{"formula": "CoNiCuAl3", "sg": "Amm2", "case": "(010) surface, 6.1 Å film", "xc": "GGA-PBEsol", "WF [eV]": 4.74}
{"formula": "TiNbCN", "sg": "R3m", "case": "(11-20) surface, 9.3 Å film", "xc": "GGA-PBEsol", "WF [eV]": 3.66}
{"formula": "rock-salt HfC", "sg": "Fm-3m", "case": "(001) surface, 9.3 Å film", "xc": "RPBE", "WF [eV]": 3.56, "measured": "HfC (Fm-3m): work function = 3.47 eV (298 K)"}
{"formula": "LaLu3Te12", "case": "free-standing 2D crystal", "xc": "GGA-PBE", "WF [eV]": 4.76}
{"formula": "PbSi2Ge3", "sg": "Imm2", "case": "(010) surface, 12.2 Å film", "xc": "GGA-PBEsol", "WF [eV]": 4.70}
{"formula": "1T-tantalum disulphide", "case": "free-standing 2D crystal, 1 layer", "xc": "DFT-LDA", "WF [eV]": 5.30, "measured": "TaS2 (P-3m1): work function = 5.2 eV"}
{"formula": "KZnBi", "sg": "P4/nmm", "case": "(100) facet, 4.7 Å film", "xc": "DFT-LDA", "WF [eV]": 3.10}
{"formula": "RhPtO4", "sg": "Cmmm", "case": "(010) facet, 9.6 Å film", "xc": "GGA-PBE", "WF [eV]": 6.48}
{"formula": "Sc2Al", "sg": "P63/mmc", "case": "(10-10) facet, 8.4 Å film", "xc": "GGA-PBEsol", "WF [eV]": 3.68}
{"formula": "CoNiAl2", "sg": "P21", "case": "(100) facet, 9.1 Å film", "xc": "GGA-PBE", "WF [eV]": 4.53}
{"formula": "AgSe", "case": "slab model of the (110) surface, about 10 Å thick, with Te for the outermost Se", "xc": "GGA-PBE", "WF [eV]": 5.36}
{"formula": "Hf2ZrC3", "sg": "P-3m1", "case": "(10-10) facet, 8.6 Å film", "xc": "GGA-PBE", "WF [eV]": 3.88}
{"formula": "3R-MoSSe", "case": "free-standing 2D crystal, 5 layers", "xc": "PBE+D3(BJ)", "remark": "doubtful", "WF [eV]": 5.92}
{"formula": "TiNiSi2", "sg": "Pmn21", "case": "(100) surface, 7.6 Å film", "xc": "DFT-LDA", "WF [eV]": 4.46}
{"formula": "TaVP2", "sg": "Imm2", "case": "(010) facet, 6.6 Å film", "xc": "GGA-PBE", "WF [eV]": 4.83}
{"formula": "TiMoC2", "sg": "R-3m", "case": "(11-20) surface, 7.6 Å film", "xc": "DFT-LDA", "WF [eV]": 4.32}
{"formula": "CoPd", "sg": "Pmmm", "case": "(110) facet, 6.4 Å film", "xc": "r²SCAN", "WF [eV]": 4.92}
{"formula": "ordered Mg0.25Cd0.75", "case": "slab model of the (111) surface, about 10 Å thick, with Zn for the outermost Cd", "xc": "GGA-PBE", "WF [eV]": 3.97}
{"formula": "CaPd2As2", "sg": "I4/mmm", "case": "(100) facet, 8.6 Å film", "xc": "DFT-LDA", "WF [eV]": 4.41}
{"formula": "Ta2CuAl", "sg": "Pmmm", "case": "(110) surface, 9.3 Å film", "xc": "DFT-LDA", "WF [eV]": 4.84}
{"formula": "C49 zirconium disilicide", "case": "(001) facet, 5.5 Å film", "xc": "r²SCAN", "WF [eV]": 4.32, "measured": "ZrSi2 (Cmcm): work function = 4.1 eV"}
{"formula": "Na3As-type trisodium antimonide", "case": "(10-10) facet, 13.9 Å film", "xc": "GGA-PBE", "WF [eV]": 3.19}
{"formula": "TiWGe", "sg": "P-62m", "case": "(10-10) facet, 6.1 Å film", "xc": "r²SCAN", "WF [eV]": 4.26}
{"formula": "orthorhombic nickel monogermanide", "case": "(100) facet, 10.6 Å film", "xc": "GGA-PBE", "WF [eV]": 4.64}